First-principles data

| compound | space group | case | measured | theory | remark | result |
|---|---|---|---|---|---|---|
| tetragonal MnFe2ZnN | #123 | biaxial ε_∥ = +2%, (110) plane | - | DFT (PBEsol) | - | volume 10.4 Å³ per atom |
| monoclinic YScLu4Ta2O14 | #12 | - | - | DFT (PBEsol) | - | transverse speed of sound in a polycrystal 3.288 km/s; elastic Debye temperature 471.1 K |
| tetragonal molybdenum mononitride (MoN) | #139 | lattice fixed to that of CrN | - | DFT (PBEsol) | - | density of states within about 0.4 eV of the Fermi level 0.601 states/eV per atom; highest zone-centre vibration of the computed cell 635.7 cm⁻¹ |
| tetragonal CaPdRhGe2 | #119 | - | - | MS-B86bl | - | volume 18.3 Å³ per atom |
| Li2CdI4 | C2/m | - | - | WC | - | energy of formation -1.07 eV per atom |
| InScB2P4 | I-42m | - | - | rVV10 | doubtful: it includes the strain energy of another functional's geometry | energy of formation -0.18 eV per atom |
| tetragonal ZnCdSe2 | #123 | - | ZnCdSe2 (alloy, F-43m): band gap 2.1 eV (experimental value quoted from Adachi's 2009 compilation) | HSEsol | - | calculated band gap 0.00 eV |
| rhombohedral K2PbSe2O8 | #166 | - | - | DFT (LDA) | - | energy of formation -1.32 eV per atom |
| Ni2Fe3 | Immm | - | - | hybrid DFT (HSE06) | doubtful: it relaxed to a cell whose proportions differ from the given one's by over 8% | energy of formation -0.14 eV per atom |
| tetragonal ZnHg4Se4Te | #119 | - | - | r2SCAN+SOC | doubtful: it includes the strain energy of another functional's geometry | energy of formation -0.36 eV per atom |
| tetragonal ScHfP2 | #123 | - | - | SevenNet-0 (machine-learned potential) | - | volume 18.3 Å³ per atom |
| orthorhombic Cs2CaTeS | #46 | - | - | DFT (LDA) | - | hole mass (harmonic mean over directions) 0.904 m_e |
| hexagonal Li6AsSb | #187 | - | - | DFT (PBEsol) | without LO-TO splitting | top optical phonon 463 cm⁻¹ |
| tetragonal BaAg2Te2 | #139 | - | - | LDA (VWN) | - | calculated smallest direct gap 0.788 eV |
| rhombohedral Ga4BNP4 | #160 | - | - | PET-OMAD-S (machine-learned potential) | - | volume 16.4 Å³ per atom |
| monoclinic AgVF6 | #12 | ε_[010] = +1%, uniaxial | - | DFT (r2SCAN) | - | calculated smallest direct gap 1.203 eV |